{"formula": "Zr3PtS8", "sg": "P-3m1, #164", "xc": "rev-vdW-DF2", "V/N [Å³/atom]": 21.4}
{"formula": "C10H12Cl2AgN4O2", "sg": "P-1, #2", "case": "under an applied pressure of 6 GPa", "xc": "r2SCAN+D3(BJ)", "V/N [Å³/atom]": 8.5}
{"formula": "Ag2GeS2Te", "sg": "Imm2, #44", "xc": "PET-MAD-S 1.6 (machine-learned potential)", "V/N [Å³/atom]": 25.3}
{"formula": "α-alane (aluminum hydride)", "case": "under an applied pressure of 15 GPa", "experiment": "AlH3 (Pnnm) at ambient pressure: volume 9.52 Å³/atom (293 K, diffraction)", "xc": "DFT-LDA", "V/N [Å³/atom]": 6.2}
{"formula": "KAgCdS2", "sg": "P2/c, #13", "xc": "GGA-PBEsol", "V/N [Å³/atom]": 25.5}
{"formula": "AcCd2BiO6", "sg": "R3", "case": "R3 order with 62% unlike pairs", "xc": "GGA-PBEsol", "V/N [Å³/atom]": 14.8}
{"formula": "ordered Sn2Ge0.5Si0.5C", "sg": "Pm, #6", "xc": "GGA-PBEsol", "V/N [Å³/atom]": 22.1}
{"formula": "CrAl", "sg": "Fd-3m, #227", "case": "biaxial ε∥ = +3%, (110) plane", "xc": "DFT-LDA", "V/N [Å³/atom]": 12.4}
{"formula": "C2H9N4O4P", "sg": "Cc, #9", "case": "under an applied pressure of 1 GPa", "experiment": "C2H9N4O4P (Cc) at ambient pressure: volume 9.31 Å³/atom (293 K, diffraction)", "xc": "r2SCAN+D4", "V/N [Å³/atom]": 8.5}
{"formula": "NaSrSb", "sg": "P63/mmc, #194", "case": "+0.5% strain applied along the [1-100] axis", "xc": "SCAN+rVV10", "V/N [Å³/atom]": 31.3}
{"formula": "ordered PbMg3Se2Te1.5S0.5", "sg": "Fmm2, #42", "case": "biaxial ε∥ = -3%, (001) plane", "xc": "r²SCAN", "V/N [Å³/atom]": 30.5}
{"formula": "In3Al4As4P3", "sg": "R3m, #160", "xc": "GGA-PBEsol", "V/N [Å³/atom]": 23.9}
{"formula": "La2CoAg", "sg": "P21/m, #11", "xc": "r²SCAN", "V/N [Å³/atom]": 25.4}
{"formula": "Sc5Ag4Al", "sg": "P4/mmm, #123", "xc": "r2SCAN+SOC", "V/N [Å³/atom]": 19.8}
{"formula": "MgCd5ZnTe7", "sg": "R3m, #160", "case": "-2% strain applied along the [11-20] axis", "xc": "PET-OMAD-S (machine-learned potential)", "V/N [Å³/atom]": 33.0}
{"formula": "V2PdCu", "sg": "P4/mmm", "xc": "PET-OMat-S (machine-learned potential)", "V/N [Å³/atom]": 13.4}
{"formula": "magnesium hexafluorostannate", "sg": "P-31c, #163", "xc": "GGA-PBEsol", "V/N [Å³/atom]": 12.9}
{"formula": "FrAg3S2", "sg": "P-3m1, #164", "xc": "GGA-PBEsol", "V/N [Å³/atom]": 30.9}
{"formula": "Hf4Al3", "sg": "P6/mmm, #191", "case": "biaxial ε∥ = +1.5%, (0001) plane", "xc": "PET-OMat-S (machine-learned potential)", "V/N [Å³/atom]": 19.5}
{"formula": "Sc3VRu4", "sg": "R-3m, #166", "case": "biaxial ε∥ = -1.5%, (0001) plane", "xc": "PET-OMat-S (machine-learned potential)", "V/N [Å³/atom]": 15.5}
{"formula": "CrPtAl", "sg": "P63/mmc, #194", "xc": "vdW-DF-cx", "remark": "not the ground state", "V/N [Å³/atom]": 14.6}
{"formula": "VSn2S4Se2", "sg": "Cm, #8", "case": "FM spin arrangement", "xc": "r2SCAN+D3(BJ)", "V/N [Å³/atom]": 22.9}
{"formula": "PdNi3Au3In3", "sg": "P3m1", "case": "-2.4% biaxial strain in the (0001) plane", "xc": "r²SCAN", "V/N [Å³/atom]": 16.8}
{"formula": "gamma titanium aluminide", "case": "+0.75% strain applied along the [110] axis", "xc": "DFT-LDA", "V/N [Å³/atom]": 15.4}
{"formula": "B2Al3N3P2", "sg": "R3m, #160", "xc": "SevenNet-0 (machine-learned potential)", "V/N [Å³/atom]": 11.0}
{"formula": "V2GaS4", "sg": "Fd-3m, #227", "xc": "MACE-MPA-0 (machine-learned potential)", "remark": "not the ground state", "V/N [Å³/atom]": 18.2}
{"formula": "C14H22Cl2Cu2N4O2", "sg": "P-1, #2", "case": "under an applied pressure of 4 GPa", "experiment": "C14H22Cl2Cu2N4O2 (P-1) at ambient pressure: volume 9.98 Å³/atom (293 K, diffraction)", "xc": "r2SCAN+D3(BJ)", "V/N [Å³/atom]": 7.9}
{"formula": "La2Rh4IrAs3", "sg": "P-4m2, #115", "xc": "MACE-MPA-0 (machine-learned potential)", "V/N [Å³/atom]": 18.9}
{"formula": "CsCl-type iron monosilicide", "case": "biaxial ε∥ = +1.5%, (111) plane", "xc": "vdW-DF3-opt2", "V/N [Å³/atom]": 10.4}
{"formula": "CrRh2Sn", "sg": "Fm-3m, #225", "xc": "GGA-PBEsol", "V/N [Å³/atom]": 15.0}
{"formula": "Ca2ScTaO6", "sg": "P4/mmm, #123", "xc": "GGA-PBEsol", "V/N [Å³/atom]": 12.8}
{"formula": "Li3NbS2Se2", "sg": "Cc, #9", "case": "Cc ordered phase, 53% dissimilar pairs", "xc": "r²SCAN", "V/N [Å³/atom]": 29.0}